First-principles data

Crystal, Space group, Method, Result, experiment
Tl2CdBr4, Pbam, r2SCAN+rVV10, electron density-of-states effective mass 1.3 m_0; effective density of states for electrons at room temperature 3.9e+19 cm^-3; ΔE to next CB 0.00 eV; mh 1.6 m_0; valence-band density-of-states effective mass 2.4 m_0; effective density of states in the valence band at room temperature 9.1e+19 cm^-3, -
C6H2Cl3OTl, "C2/c, #15", r2SCAN+rVV10, electron density-of-states effective mass 2.0 m_0; effective density of states for electrons at room temperature 7.2e+19 cm^-3; ΔE to next CB 0.00 eV; mh 11 m_0; valence-band density-of-states effective mass 9.0 m_0; effective density of states in the valence band at room temperature 6.8e+20 cm^-3, -
Mn2(OH)2BrCl, "P3m1, #156", r2SCAN+U+rVV10, electron density-of-states effective mass 0.38 m_0; effective density of states for electrons at room temperature 5.8e+18 cm^-3; spacing of the two lowest conduction bands in the spin channel of the CBM 1.05 eV; mh 3.3 m_0; valence-band density-of-states effective mass 6.0 m_0; effective density of states in the valence band at room temperature 3.7e+20 cm^-3, -
MnTiS3, "R-3, #148", r2SCAN, electron density-of-states effective mass 8.3 m_0; effective density of states for electrons at room temperature 6e+20 cm^-3; spacing of the two lowest conduction bands in the spin channel of the CBM 0.04 eV; mh 1.5 m_0; valence-band density-of-states effective mass 5.9 m_0; effective density of states in the valence band at room temperature 3.6e+20 cm^-3, -
KNa2Tl3Br6, "C2/m, #12", r2SCAN+rVV10, electron density-of-states effective mass 1.4 m_0; effective density of states for electrons at room temperature 4.1e+19 cm^-3; ΔE to next CB 0.21 eV; mh 0.99 m_0; valence-band density-of-states effective mass 1.1 m_0; effective density of states in the valence band at room temperature 3e+19 cm^-3, -
LiHfNiGa, "F-43m, #216", r2SCAN, electron density-of-states effective mass 4.7 m_0; effective density of states for electrons at room temperature 2.6e+20 cm^-3; ΔE to next CB 1.56 eV; mh 0.69 m_0; valence-band density-of-states effective mass 3.8 m_0; effective density of states in the valence band at room temperature 1.9e+20 cm^-3, -
Na2SrThBr8, "P2/m, #10", r2SCAN+rVV10, electron density-of-states effective mass 21 m_0; effective density of states for electrons at room temperature 2.5e+21 cm^-3; ΔE to next CB 0.01 eV; mh 8.6 m_0; valence-band density-of-states effective mass 10 m_0; effective density of states in the valence band at room temperature 8.1e+20 cm^-3, -
SrCa4Cu2N4, "P4/ncc, #130", r2SCAN, electron density-of-states effective mass 0.83 m_0; effective density of states for electrons at room temperature 1.9e+19 cm^-3; ΔE to next CB 0.17 eV; mh 4.7 m_0; valence-band density-of-states effective mass 11 m_0; effective density of states in the valence band at room temperature 8.6e+20 cm^-3, -
Sr10(PO4)6S, P-3, r2SCAN, electron density-of-states effective mass 0.90 m_0; effective density of states for electrons at room temperature 2.1e+19 cm^-3; ΔE to next CB 1.49 eV; mh 18 m_0; valence-band density-of-states effective mass 15 m_0; effective density of states in the valence band at room temperature 1.4e+21 cm^-3, -
MgNiF5, "C2/c, #15", r2SCAN+U, electron density-of-states effective mass 4.2 m_0; effective density of states for electrons at room temperature 2.2e+20 cm^-3; spacing of the two lowest conduction bands in the spin channel of the CBM 1.49 eV; mh 4.6 m_0; valence-band density-of-states effective mass 5.0 m_0; effective density of states in the valence band at room temperature 2.8e+20 cm^-3, -
C4H20MnN4Te2, "C2/c, #15", r2SCAN+rVV10, electron density-of-states effective mass 6.8 m_0; effective density of states for electrons at room temperature 4.5e+20 cm^-3; spacing of the two lowest conduction bands in the spin channel of the CBM 0.00 eV; mh 6.1 m_0; valence-band density-of-states effective mass 4.9 m_0; effective density of states in the valence band at room temperature 2.7e+20 cm^-3, -
3R-tungsten(IV) sulfide, -, r2SCAN+rVV10, electron density-of-states effective mass 2.0 m_0; effective density of states for electrons at room temperature 7e+19 cm^-3; ΔE to next CB 0.88 eV; mh 0.67 m_0; valence-band density-of-states effective mass 0.66 m_0; effective density of states in the valence band at room temperature 1.4e+19 cm^-3, "WS2 (single layer, P63/mmc): hole mass = 0.39 m_e (monolayer, film, 300 K, parabolic fit of ARPES bands)"
C13H15ClMoO3, "P-1, #2", r2SCAN+rVV10, electron density-of-states effective mass 13 m_0; effective density of states for electrons at room temperature 1.2e+21 cm^-3; ΔE to next CB 0.00 eV; valence-band density-of-states effective mass 27 m_0; effective density of states in the valence band at room temperature 3.5e+21 cm^-3; energy spacing of the two uppermost valence bands 0.00 eV, -
YMoN3, P21/m, r2SCAN, electron density-of-states effective mass 0.71 m_0; effective density of states for electrons at room temperature 1.5e+19 cm^-3; ΔE to next CB 0.73 eV; mh 1.3 m_0; valence-band density-of-states effective mass 3.3 m_0; effective density of states in the valence band at room temperature 1.5e+20 cm^-3, -
KTP-type KCr(PO4)F, -, r2SCAN+U, electron density-of-states effective mass 3.5 m_0; effective density of states for electrons at room temperature 1.6e+20 cm^-3; spacing of the two lowest conduction bands in the spin channel of the CBM 0.00 eV; energy separation to the opposite-spin conduction band minimum 1.05 eV; mh 11 m_0; valence-band density-of-states effective mass 8.3 m_0, -
Zn(NH3)2Se4, "P21, #4", r2SCAN+rVV10, electron density-of-states effective mass 1.7 m_0; effective density of states for electrons at room temperature 5.7e+19 cm^-3; ΔE to next CB 0.17 eV; mh 1.7 m_0; valence-band density-of-states effective mass 2.7 m_0; effective density of states in the valence band at room temperature 1.1e+20 cm^-3, -